According to PBEsol, beta-molybdenum monoboride (Cmcm, No. 63) (+1% biaxial strain in the (100) plane) has a volume of 10.3 Å³ per atom. As measured, unstrained MoB (I41/amd) has a volume of 10.23 Å³/atom (diffraction).

At the HSE06 level, Au2 Ge1 Mg1 Se4 (I-42m, No. 121) shows a theoretical smallest direct gap of 0.163 eV.

According to PBEsol, Br4 Cs1 Li2 Tl1 (I-42m, No. 121) has a formation energy of -1.45 eV per atom.

At the PBEsol level, Co6 Mn1 Ru5 (Cmmm, No. 65) (on the lattice of MnFe5Co6) shows a mean distance to the nearest neighbour of 2.430 Å and a mean distance from the Ru site to its 12 nearest neighbours of 2.466 Å.

According to r2SCAN-L, HfV2C2 (Immm) has a formation energy of -0.75 eV per atom.

At the r2SCAN level, ordered Mg0.25Zn0.75O (Pmc2_1, No. 26) (+1.5% shear strain between [010] and [001]) shows a theoretical smallest direct gap of 1.770 eV. In the lab, Mg0.25Zn0.75O (alloy, wurtzite, P63mc) shows a band gap of 3.8 eV (film, 300 K, optical absorption).

At the SevenNet-0 (machine-learned potential) level, Cs2InF5 (P4/mmm) shows a bulk modulus of 17 GPa.

According to r2SCAN, ordered Hf0.75Zr0.25PdGe (Cm, No. 8) (+1% uniaxial strain along [100], other dimensions held) has a mean distance to the nearest neighbour of 2.616 Å, a shortest distance from Hf to its first shell of neighbours of 2.717 Å and a longest distance from Hf to its first shell of neighbours of 3.353 Å.

At the r2SCAN+D4 level, C18H8N4O2 (C2/m, No. 12) (at 6 GPa) (remark: doubtful) shows a mean electron effective mass of 1.44 electron masses.

At the MACE-MPA-0 (machine-learned potential) level, ordered BaSi0.25Ge0.75 (Cm, No. 8) (-1.6% uniaxial strain along [010]) shows a volume of 32.9 Å³ per atom.

At the PBEsol+DMFT level, beta-manganese monoboride (+0.75% biaxial strain in the (010) plane) shows a largest lasting moment of a d shell in the paramagnet of 1.279 μB, a largest instantaneous moment of a d shell of 2.262 μB and a mass enhancement of the quasiparticles of 2.991.

According to HSE06, ordered Ga0.5In0.5P0.75As0.25 (Cc, No. 9) has a theoretical band gap of 1.37 eV.

According to TM, ordered MgAuAs0.5Sb0.5 (P3m1, No. 156) has a density of states within about 0.2 eV of the Fermi level of 0.219 states/eV per atom.

At the r2SCAN level, Ba2 Se4 Tc1 (I4/mmm, No. 139) shows a volume of 28.1 Å³ per atom.

According to GW (G0W0 from r2SCAN), C8H7IO2Ru (P-1) has a theoretical smallest direct gap of 4.682 eV.

According to HSE06+BSE, Al1 B2 Ga2 N5 (R3m, No. 160) (at 3 GPa) has a refractive index at 589 nm with excitons of 2.303.

According to PBEsol, cobalt (Pm-3n, No. 223) has a density of states within about 0.2 eV of the Fermi level of 1.160 states/eV per atom, a spin polarisation near the Fermi level of -75.19 %, a shear modulus (Hill average) of 77.18 GPa, a Young's modulus (Hill average) of 208.6 GPa, an elastic constant C11 of 438.9 GPa and an elastic constant C12 of 131.8 GPa. When Co (P63/mmc) is measured, the Young's modulus is 213 GPa. When Co (hcp (A3), P63/mmc) is measured, the shear modulus is 79.92 GPa.

At the r2SCAN level, Ca1 Gd3 Se4 (Cmmm, No. 65) (remark: not the ground state) shows a volume of 24.9 Å³ per atom.

According to HSE06+D3, tetraiodosilane (I-42m, No. 121) has a theoretical smallest direct gap of 3.855 eV.

According to PBEsol, ordered Sn0.5Ge0.5 (C2/m, No. 12) (-0.8% biaxial strain in the (001) plane) has a theoretical band gap of 0.00 eV.

According to PBEsol, B2 Ge1 Mg1 O6 (R-3, No. 148) has a lowest optical phonon at the zone centre (negative if imaginary) of 260.2 cm⁻¹, a mean electronic relative permittivity of 3.373, a long-wavelength refractive index (mean over directions) of 1.837 and a birefringence (extraordinary less ordinary index) of -0.147.

According to r2SCAN, Br1 P1 Pb1 Sr1 (R3m, No. 160) (+1% uniaxial strain along [1-100]) has a mean electron effective mass of 0.28 electron masses.

According to LAK, NiAs-type chromium monosulfide (on the lattice of TiS) has a net magnetic moment of 1.91 μB per atom.

At the r2SCAN level, Sc2Ni3Cu3 (R32) shows a formation energy of -0.27 eV per atom.

According to HSE06, Cd2Zn3SeSTe3 (Cm) (remark: doubtful: it includes the strain energy of another functional's geometry) has an energy relative to the Cm order with 67% unlike pairs of -8.607 meV/atom.

According to HSE06, Cd2Hg3S2Te3 (Imm2) has a density of states within about 0.2 eV of the Fermi level of 0.245 states/eV per atom.

According to r2SCAN+rVV10, Cu1 F6 Rh1 (C2/m, No. 12) (C2/m order with 100% unlike pairs) has a lattice constant a of 5.002 Å, a lattice constant b of 8.132 Å, a lattice constant c of 5.001 Å, a density of 4.791 g/cm³ and a mean distance to the nearest neighbour of 1.915 Å.

According to SevenNet-l3i5 (machine-learned potential), F6 K1 Ru1 Tl1 (F-43m, No. 216) has a lowest optical phonon at the zone centre (negative if imaginary) of -75.94 cm⁻¹.

At the r2SCAN level, Ca1 Ge1 Zn1 (P6_3/mmc, No. 194) shows a bulk modulus of 56 GPa.

According to HSE06, Al3 B2 P5 (I-4m2, No. 119) has a theoretical smallest direct gap of 1.358 eV and a hole mass (harmonic mean over directions) of 0.381 m_e.

According to PBE0, antifluorite Li2Te (Fm-3m) has a theoretical band gap of 3.84 eV.

At the r2SCAN level, ordered Mg0.25Cd0.25Zn0.5O (P3m1, No. 156) shows a hole mass (harmonic mean over directions) of 0.878 m_e.